Calculated properties

Crystal, Symmetry, Case, expt., Functional, Remark, Result
AuFrSe, Cmcm, -, -, r2SCAN, -, hole effective mass (harmonic mean over directions) 0.342 m₀
Al2CuNiPt2, R3m, -, -, r2SCAN, -, formation enthalpy -0.44 eV atom⁻¹
GaGeTi4, P-6m2, with the lattice vectors of Ti4GaSn, -, HSE06, -, lowest optical phonon frequency at Γ (imaginary shown as negative) 129.0 cm^-1
KNi2Se2, I4/mmm, at a pressure of 12 GPa, "KNi2Se2 (I4/mmm) at ambient pressure: band gap = 0 eV (metallic, no gap)", rev-vdW-DF2, -, calculated bandgap energy 0.00 eV
AgAuCa2, P4/mmm, -, -, HSE06, -, bulk modulus B 41 GPa
half-Heusler NbRuSb, F-43m, -1.2% equibiaxial strain in (001), -, WC, -, "calculated direct gap E_g,dir 1.358 eV"
PtTi2W, Fm-3m, -, -, HSE06, -, bulk modulus B 223 GPa
AgCl4In, I-4, -, -, PET-MAD-S 1.6+D3(BJ) (machine-learned potential), without LO-TO splitting, highest optical phonon frequency at Γ 318 cm^-1
BaCa2S3, Immm, -, -, PET-OMat-S (machine-learned potential), without LO-TO splitting, highest optical phonon frequency at Γ 245 cm^-1
CaCuLaNi, Amm2, -, -, r2SCAN, -, mass per unit volume 5.383 g/cm³; ⟨d_NN⟩ 2.760 angstrom; lattice parameter a 4.141 angstrom; unit cell dimension b 3.997 angstrom; c-axis length 11.23 angstrom; average of the 7 shortest interatomic distances from the Ca site 3.066 angstrom
CdMg2Se2Te, Cmc21, "ε_[100] = -2%, uniaxial", -, PBEsol, without LO-TO splitting, highest optical phonon frequency at Γ 287 cm^-1
Cl4GaSeTa, C2, -, -, M05-2X, -, calculated bandgap energy 4.81 eV